Calculated properties

formula & symmetry & system & experiment & method & remark & result \\
\hline
Zr$_{2}$SrBaO$_{6}$ & P4/mmm & +1.2% (001) biaxial strain & - & PBEsol & - & energy relative to the unstrained cell 4.360 meV/atom; mean in-plane stress, positive in tension 4.225 GPa \\
AlGa$_{3}$As$_{2}$Sb$_{2}$ & R3m & - & - & MACE-MPA-0 (machine-learned potential) & - & volume 26.8 Å³ per atom \\
MgBaSeTe & R3m & - & - & PET-OMat-S (machine-learned potential) & - & formation energy -1.37 eV per atom \\
hexagonal Sr₂KAsCl₂ & P6̄m2, no. 187 & - & - & PBE+D3(BJ) & - & elastic constant C13 12.26 GPa; elastic constant C33 58.29 GPa; elastic constant C44 11.78 GPa; Poisson's ratio (Hill average) 0.289; longitudinal speed of sound in a polycrystal 3.858 km/s; transverse speed of sound in a polycrystal 2.102 km/s \\
CuCo & P6$_{3}$/mmc & - & - & PET-OMat-S (machine-learned potential) & - & bulk modulus 170 GPa \\
1T-NbSe$_{2}$ & - & -3% (0001) biaxial strain & - & r²SCAN+rVV10 & - & density of states within about 0.2 eV of the Fermi level 0.511 states/eV per atom; mean Fermi velocity 5.417 10⁵ m/s; energy relative to the unstrained cell 19.78 meV/atom; mean in-plane stress, positive in tension -5.176 GPa \\
beta-Cu2P2O7 & C2/m & -0.5% biaxial strain in the (100) plane & - & PBE+U+D3(BJ) & not the ground state & largest spin moment on one atom 0.762 μB \\
HgMg$_{2}$SeTe$_{2}$ & P3m1 & in the unit cell of Cd$_{2}$HgSeTe$_{2}$ & - & r²SCAN & - & computed smallest direct gap 1.099 eV \\
MoVN$_{2}$ & P$\bar{3}$m1 & ordered P$\bar{3}$m1 structure with 12% unlike-atom pairs & - & r²SCAN & - & density of states within about 0.4 eV of the Fermi level 0.363 states/eV per atom \\
CuAu-ordered GaAlN$_{2}$ & - & - & - & r²SCAN & - & computed band gap 3.49 eV \\
ZnHgSTe & P$\bar{4}$m2 & - & - & MACE-MPA-0 (machine-learned potential) & - & formation energy -0.35 eV per atom \\
Nb$_{4}$Te$_{3}$ & R$\bar{3}$m & - & - & PBEsol & - & volume 20.5 Å³ per atom \\
InPS$_{3}$ & Immm & - & - & mBJ & - & computed band gap 1.82 eV \\
4H-SiC & P6$_{3}$mc & input structure in space group P63mc & SiC (R3m): volume = 10.33 Å³/atom (diffraction) & PBE & - & volume 10.5 Å³ per atom \\
IrRuSi$_{4}$ & P4/mmm & -1% (110) biaxial strain & - & PET-OMat-S (machine-learned potential) & doubtful: it relaxed to a cell whose proportions differ from the given one's by over 8% & energy relative to the unstrained cell 1.368 meV/atom; mean in-plane stress, positive in tension -1.401 GPa \\
AlIn$_{3}$Sb$_{4}$ & R3m & - & - & PBE & - & formation energy -0.14 eV per atom \\
Bi$_{2}$ZnO$_{6}$ & Pmn2$_{1}$ & uniaxially strained by -1.2% along [010] & Bi2ZnO6 (P42/mnm): band gap = 1.8 eV (approximate, n-type conducting) & PBE & doubtful: the gap is so narrow that the bands may be crossed or inverted & computed band gap 0.06 eV \\
Zr6TiGeO16 & C2 & - & - & rigid-ion Morse (force field) & without LO-TO splitting & highest zone-center phonon 912 cm⁻¹ \\
Al$_{4}$Ru$_{8}$Nb$_{3}$Ti & R$\bar{3}$m & - & - & PBEsol & - & computed band gap 0.00 eV \\
orthorhombic tantalum tungsten niobium phosphide TaWNb₂P₄ & Amm2, no. 38 & - & - & AM05 & - & formation energy -0.92 eV per atom \\
Ta$_{3}$Cd$_{2}$ & P4/mbm & - & - & PBE & - & density of states within about 0.2 eV of the Fermi level 0.785 states/eV per atom \\
Sn$_{2}$S$_{3}$Se & P3m1 & P = 1 GPa & - & rev-vdW-DF2 & - & volume 23.2 Å³ per atom \\
InGa5N6 & Cm & on the lattice of InAl5N6 & - & PBE & - & electron effective mass 0.16 electron masses \\
SnPbBa$_{2}$O$_{6}$ & P4/mmm & - & - & PW91 & without LO-TO splitting & highest zone-center phonon 613 cm⁻¹ \\
Al$_{4}$As$_{3}$Sb & P3m1 & - & - & SevenNet-l3i5+D3(BJ) (machine-learned potential) & - & bulk modulus 64 GPa \\
MnHgPb & P-43m & - & - & PBE & - & largest spin moment on one atom 3.960 μB \\
GaP & - & - & Poisson's ratio = 0.31 (single crystal), Knoop hardness = 9 GPa, longitudinal speed of sound = 6.3 km/s, transverse speed of sound = 3.75 km/s, Debye temperature = 436 K (calorimetric, low-temperature limit) & PBEsol & - & Poisson's ratio (Hill average) 0.241; Vickers hardness (empirical estimate) 8.086 GPa; longitudinal speed of sound in a polycrystal 6.137 km/s; transverse speed of sound in a polycrystal 3.586 km/s; elastic Debye temperature 435.6 K \\
ordered AlTe₀.₂₅Se₀.₂₅S₀.₅ & P3m1, No. 156 & on the lattice of Ga4TeSeS2 & - & PBE+D3 & - & computed smallest direct gap 1.280 eV \\
Pt$_{2}$SnS$_{2}$Te$_{3}$Se & - & two-dimensional crystal, uniaxial strain of -1.2% parallel to the shortest primitive vector & - & r²SCAN+rVV10 & - & hole mass (harmonic mean over directions) 0.603 m_e; energy relative to the unstrained cell 1.373 meV/atom; uniaxial stress, positive in tension -0.852 N/m \\
antifluorite Na$_{2}$S & Fm$\bar{3}$m & - & - & PBEsol & - & computed band gap 2.34 eV \\
InAuH2O4 & Pm & on the lattice of YAuH2O4 & - & PBE & - & mean distance to the nearest neighbour 1.455 Å; mean distance from the In site to its 7 nearest neighbours 2.313 Å \\
high quartz (SiO$_{2}$) & - & - & - & PBE+D3 & doubtful: it includes the strain energy of another functional's geometry & energy relative to the P3221 structure 24.17 meV/atom \\